Simulation summary

optB86b-vdW predicts that Mn3Pb [P63/mmc, no. 194] has a net spin moment of 1.19 μB/atom.
MS1 predicts that CaTi2Cu3 [P4/mmm, no. 123] has a net spin moment of 0.30 μB/atom.
PBEsol+SOC gives Co4Rh [I4/m, no. 87] a net spin moment of 1.52 μB/atom.
HSE03 gives VNi2Zn [P4/mmm] (on the lattice of VRu2Zn) a net spin moment of 0.83 μB/atom.
SOGGA11 gives MoW2Mn6Pt3 [C2/m, no. 12] a net spin moment of 0.39 μB/atom.
LAK predicts that CaMo2O4 [I41/amd, no. 141] has a net spin moment of 0.00 μB/atom.
r2SCAN+SOC predicts that CaFe2Al3 [P4/mmm, no. 123] (same cell size and shape as CaRu2Al3) has a net spin moment of 0.75 μB/atom.
r²SCAN gives VMo3Ru4 [P-6m2, no. 187] a net spin moment of 0.16 μB/atom.
r²SCAN gives Y3Fe2Cd [P4/mmm] (remark: doubtful: it relaxed to a cell whose proportions differ from the given one's by over 8%) a net spin moment of 0.58 μB/atom.
PBEsol+SOC predicts that FeZn5 [R32] (remark: not the ground state) has a net spin moment of 0.29 μB/atom.
WC predicts that PuCl3 [P63/m, no. 176] (under biaxial strain of +4.5% in the (0001) plane) has a net spin moment of 1.25 μB/atom.
BEEF-vdW predicts that TiMo3S6Te2 [P3m1, no. 156] (same cell size and shape as ZrMo3S6Te2) has a net spin moment of 0.01 μB/atom.
PBEsol predicts that ScZrMn4 [F-43m, no. 216] has a net spin moment of 0.31 μB/atom.
PBEsol gives CuPtF6 [R-3] (+1% uniaxial strain along [0001]) a net spin moment of 0.12 μB/atom.
PBEsol predicts that Sr2CrNbO6 [C2/m] (at 6 GPa) (remark: not the ground state) has a net spin moment of 0.30 μB/atom.
PBEsol+SOC predicts that WRuCo2 [I-4m2, no. 119] has a net spin moment of 0.42 μB/atom.
HSE06+D3(BJ) predicts that CuAgTe4O10 [P-1, no. 2] has a net spin moment of 0.00 μB/atom.
r2SCAN+rVV10 predicts that NiCu [Pm-3m, no. 221] has a net spin moment of 0.13 μB/atom.
PBEsol predicts that Ba2Li2CoO2Se2 [I4/mmm, no. 139] has a net spin moment of 0.25 μB/atom.
PBEsol gives LiCeS2 [R-3m, no. 166] a net spin moment of 0.25 μB/atom.
HSE12 predicts that Sc2TiTe4 [Cmmm, no. 65] (same cell size and shape as Sc2HfTe4) has a net spin moment of 0.26 μB/atom.
vdW-DF-C09 gives FeRhCo4 [Amm2, no. 38] a net spin moment of 1.49 μB/atom.
r2SCAN+rVV10 predicts that BaSr2CoSi2O8 [P-3m1, no. 164] has a net spin moment of 0.21 μB/atom.
r2SCAN+rVV10 gives CoPt3 [Pm-3m] a net spin moment of 0.75 μB/atom. Measurements on it find a saturation moment per atom of 0.61 μB.
r²SCAN gives Au3Co2NiO6 [C2/m, no. 12] (remark: not the ground state) a net spin moment of 0.10 μB/atom.
PBEsol predicts that AlCo3Pt2 [P2/m, no. 10] has a net spin moment of 0.71 μB/atom.
HSE06 gives TiCu3In2 [P4/mmm] a net spin moment of 0.15 μB/atom.
PBEsol gives Fe3GaZn2 [P6/mmm] (on the lattice of Fe3GaSn2) a net spin moment of 0.00 μB/atom.
rVV10 gives PdNO2F6 [Cmmm, no. 65] (external pressure of 1.5 GPa) a net spin moment of 0.10 μB/atom.
AM05 gives MnHgSe2 [R-3m, no. 166] a net spin moment of 0.65 μB/atom.
r²SCAN predicts that MnPb [P213, no. 198] has a net spin moment of 1.98 μB/atom.
PBEsol predicts that Mn2Hg2STe3 [R3m, no. 160] has a net spin moment of 1.23 μB/atom.